Calculated properties

r²SCAN predicts that monoclinic CoGe (C2/m) has a formation energy from the elements of -0.05 eV/atom.

r²SCAN gives N2 Rh1 Se2 Zr2 (R3̄m) a formation energy from the elements of -1.36 eV/atom.

r2SCAN+rVV10 predicts that Cd5 Hg2 Se6 Te3 Zn2 (C2) has a formation energy from the elements of -0.57 eV/atom.

r²SCAN predicts that B8 Hf3 Hg2 N1 Pb1 Sc3 (P3m1) (non-spin-polarized) has a formation energy from the elements of -0.92 eV/atom.

HSE06+D3 predicts that Cd2NF (I-42d) has a formation energy from the elements of -0.44 eV/atom.

PBEsol gives Ge4 Hf1 O10 (C2/m) a formation energy from the elements of -2.04 eV/atom.

r2SCAN+U+rVV10 gives O13 Tc2 W2 (C2) a formation energy from the elements of -1.75 eV/atom.

r²SCAN predicts that IrO3 (Im-3) has a formation energy from the elements of -0.53 eV/atom.

r²SCAN gives Cu4 Dy1 Mg1 (F4̄3m) a formation energy from the elements of -0.24 eV/atom.

r²SCAN predicts that As1 Fe10 Ge4 K1 (P4/m) has a formation energy from the elements of 0.03 eV/atom.

r2SCAN+rVV10 predicts that Cs2 Mg1 Se4 Sn1 (I4̄2m) has a formation energy from the elements of -1.19 eV/atom.

PBEsol predicts that Bi6Cu5O12 (P-1) has a formation energy from the elements of -0.94 eV/atom.

LAK predicts that Al7 Na2 P9 Zn2 (Imm2) has a formation energy from the elements of -0.69 eV/atom.

r2SCAN+rVV10 predicts that 1T'-molybdenum ditelluride has a formation energy from the elements of -0.29 eV/atom. In experiments on it, the formation enthalpy is -84 kJ/mol, or -0.2902 eV/atom (powder, 298.15 K, quoted from O'Hare and Hope).

r²SCAN gives C15 NbCr2 (Fd-3m) a formation energy from the elements of 0.15 eV/atom. Measurements on it find a formation enthalpy of -20.9 kJ/mol, or -0.0722 eV/atom (cubic, 298 K).

r2SCAN+rVV10 predicts that BeCrV5B7As2O32 (P2) has a formation energy from the elements of -2.28 eV/atom.